Calculated properties

* ZrMoN2 (P-3m1, no. 164), +1.5% biaxial strain parallel to (0001): PBEsol unit-cell parameter a 2.977 Å, lattice constant c 5.749 Å, ρ 8.096 g cm⁻³, ⟨dNN⟩ 2.218 Å, min. N–1NN distance 2.195 Å, longest N bond length in the first coordination shell 2.288 Å
* Ba4AlFeNb2O12 (Amm2, no. 38), uniaxial strain ∥ [010]: +3%: PBE unit-cell parameter a 8.158 Å, b-axis length 8.324 Å, lattice constant c 8.077 Å, ρ 6.115 g cm⁻³, ⟨dNN⟩ 2.129 Å, min. Ba–1NN distance 2.735 Å
* InGa7Se8 (P3m1, no. 156), -4.5% biaxial strain parallel to (0001): PBE+D3(BJ) unit-cell parameter a 3.636 Å, lattice constant c 32.80 Å, ρ 5.460 g cm⁻³, ⟨dNN⟩ 2.457 Å, min. Se–1NN distance 2.438 Å, longest Se bond length in the first coordination shell 2.586 Å
* tetragonal CaTiO3, -2% biaxial strain parallel to (001): PBE unit-cell parameter a 5.301 Å, lattice constant c 7.934 Å, ρ 4.050 g cm⁻³, ⟨dNN⟩ 2.042 Å, min. Ca–1NN distance 2.425 Å, longest Ca bond length in the first coordination shell 2.651 Å; vs observed: unstrained CaTiO3 (perovskite, Pnma): density 4.01 g/cm³ (specific gravity); unstrained CaTiO3 (tetragonal, I4/mcm): a = 5.498, c = 7.783 Å (high-temperature phase, between 1498 and 1634 K)
* MgLa2WO6 (R-3, no. 148): PBE unit-cell parameter a 5.811 Å, lattice constant c 13.05 Å, ρ 7.595 g cm⁻³, ⟨dNN⟩ 2.112 Å
* WZ InAs, -1.5% biaxial strain parallel to (0001): PBE unit-cell parameter a 4.303 Å, lattice constant c 7.232 Å, ρ 5.433 g cm⁻³, ⟨dNN⟩ 2.655 Å, min. In–1NN distance 2.655 Å, longest In bond length in the first coordination shell 2.681 Å; vs observed: unstrained InAs (sphalerite, F-43m): density 5.66 g/cm³; unstrained InAs (wurtzite, P63mc): a = 4.274 Å
* ScYN2 (P-6m2), at 5 GPa: PBEsol unit-cell parameter a 3.814 Å, lattice constant c 4.636 Å, ρ 4.602 g cm⁻³, ⟨dNN⟩ 2.202 Å, mean distance d_avg of the 5 nearest atoms from the Sc site 2.249 Å
* fergusonite YNbO4 (C2/c, no. 15), uniaxial strain ∥ [001]: +2.25%: PBEsol unit-cell parameter a 7.099 Å, b-axis length 10.85 Å, lattice constant c 5.171 Å, ρ 5.579 g cm⁻³, ⟨dNN⟩ 1.952 Å, min. Y–1NN distance 2.311 Å; vs observed: YNbO4 (C2/c): a = 7.645, b = 10.999, c = 5.317 Å (structure refinement by Weitzel & Schröcke, on the paper's own axes); unstrained YNbO4 (β-fergusonite, C2/c): density 5.57 g/cm³ (calculated from cell)
* FeNi2As2O9 (P1, no. 1): PBE+U unit-cell parameter a 7.957 Å, b-axis length 8.008 Å, lattice constant c 8.028 Å
* Fe2CoNi2 (I4mm, no. 107), uniaxial strain ∥ [001]: -1.2%: PBEsol unit-cell parameter a 2.439 Å, lattice constant c 17.88 Å, ρ 8.996 g cm⁻³, ⟨dNN⟩ 2.431 Å, min. Co–1NN distance 2.419 Å, longest Co bond length in the first coordination shell 2.517 Å
* tetragonal rutile SnO2, +1.5% biaxial strain parallel to (001): PBE unit-cell parameter a 4.905 Å, lattice constant c 3.212 Å, ρ 6.478 g cm⁻³, ⟨dNN⟩ 2.091 Å, min. Sn–1NN distance 2.091 Å, longest Sn bond length in the first coordination shell 2.129 Å; vs observed: unstrained SnO2 (rutile, P42/mnm): a = 4.734, c = 3.185 Å; unstrained SnO2 (tetragonal, P42/mnm): density 6950 kg/m³ (293 K)
* K2NaAlF6 (Fm-3m), -2% biaxial strain in the (111) plane: PBEsol unit-cell parameter a 8.056 Å, ρ 3.079 g cm⁻³, ⟨dNN⟩ 2.055 Å, min. Na–1NN distance 2.215 Å, longest Na bond length in the first coordination shell 2.215 Å, ε⊥ (normal to the (111) plane) 1.573 %; vs observed: unstrained K2NaAlF6 (Fm-3m): a = 8.116 Å (diffraction); unstrained K2NaAlF6 (elpasolite, Fm-3m): density 2.99 g/cm³ (given as specific gravity)
* PTaO4 (Cmmm, no. 65), uniaxial strain ∥ [010]: +1%: PBEsol unit-cell parameter a 6.480 Å, b-axis length 6.620 Å, lattice constant c 2.660 Å, ρ 8.029 g cm⁻³, ⟨dNN⟩ 1.771 Å, min. O–1NN distance 1.673 Å
* L10 NiFe (P4/mmm, no. 123), -0.5% biaxial strain parallel to (001): PBE unit-cell parameter a 2.505 Å, lattice constant c 3.603 Å, ρ 8.414 g cm⁻³, ⟨dNN⟩ 2.505 Å, min. Ni–1NN distance 2.505 Å, longest Ni bond length in the first coordination shell 2.526 Å; vs observed: unstrained NiFe (tetrataenite, P4/mmm): density 8.28 g/cm³; unstrained NiFe (tetrataenite, tetraauricupride type, P4/mmm): a = 2.533, c = 3.582 Å (primitive tetragonal cell, Z=1)
* Sn2Cu5Te7 (C2, no. 5), uniaxial strain ∥ [001]: -1%: PBEsol unit-cell parameter a 13.50 Å, b-axis length 6.049 Å, lattice constant c 9.426 Å, ρ 6.307 g cm⁻³, ⟨dNN⟩ 2.568 Å, min. Cu–1NN distance 2.526 Å; vs observed: Sn2Cu5Te7 (C2): a = 13.549, b = 6.052, c = 9.568 Å (on the paper's own axes)
* tetragonal Ta (P4_2/mnm, no. 136): PBEsol unit-cell parameter a 10.12 Å, lattice constant c 5.280 Å, ρ 16.67 g cm⁻³, ⟨dNN⟩ 2.702 Å, closest interatomic contact involving tantalum 2.632 Å; vs observed: a = 10.194, c = 5.313 Å (tetragonal beta-uranium type, X-ray diffraction), density 16.326 g/cm³ (β)
* TiWO5 (I4mm, no. 107), at p = 16 GPa: r²SCAN unit-cell parameter a 5.127 Å, lattice constant c 8.161 Å, ρ 4.825 g cm⁻³, ⟨dNN⟩ 1.802 Å, min. Ti–1NN distance 1.788 Å, longest Ti bond length in the first coordination shell 1.840 Å
* AgCuTa2O6 (R32, no. 155), uniaxial strain ∥ [0001]: +0.5%: PBEsol unit-cell parameter a 5.305 Å, lattice constant c 14.13 Å, ρ 9.103 g cm⁻³, ⟨dNN⟩ 2.026 Å, min. Ag–1NN distance 2.256 Å, longest Ag bond length in the first coordination shell 2.256 Å
* SrCaMg4Sb4 (P2/m, no. 10): PBEsol (remark: doubtful) unit-cell parameter a 7.605 Å
* In2ScAlN4 (R3m), -1% biaxial strain in the (0001) plane: PBEsol unit-cell parameter a 3.132 Å, lattice constant c 31.08 Å, ρ 6.750 g cm⁻³, ⟨dNN⟩ 2.198 Å, min. Al–1NN distance 2.112 Å, longest Al bond length in the first coordination shell 2.131 Å
* Ag2PNS4 (Cm, no. 8), +0.8% biaxial strain parallel to (001): PBE+D3(BJ) unit-cell parameter a 9.431 Å, b-axis length 3.515 Å, lattice constant c 9.062 Å, ρ 4.312 g cm⁻³, ⟨dNN⟩ 2.029 Å, min. N–1NN distance 1.643 Å
* kesterite Cu2ZnSnSe4 (I-4), -3% uniaxial strain along [001]: PBE unit-cell parameter a 5.837 Å, lattice constant c 11.18 Å, ρ 5.467 g cm⁻³, ⟨dNN⟩ 2.463 Å, min. Cu–1NN distance 2.431 Å, longest Cu bond length in the first coordination shell 2.438 Å; vs observed: unstrained Cu2ZnSnSe4 (I-4): density 5.67 g/cm³; unstrained Cu2ZnSnSe4 (tetragonal, I-4): a = 5.681 Å
* AlBN2 (P-3m1, no. 164), at p = 4.5 GPa: PBE+D3(BJ) unit-cell parameter a 2.852 Å, lattice constant c 12.35 Å, ρ 2.511 g cm⁻³, ⟨dNN⟩ 1.647 Å, min. Al–1NN distance 1.647 Å, longest Al bond length in the first coordination shell 1.647 Å
* YTe (P-6m2): PBE unit-cell parameter a 4.110 Å, lattice constant c 4.046 Å, ρ 6.075 g cm⁻³, ⟨dNN⟩ 3.118 Å, closest interatomic contact involving yttrium 3.118 Å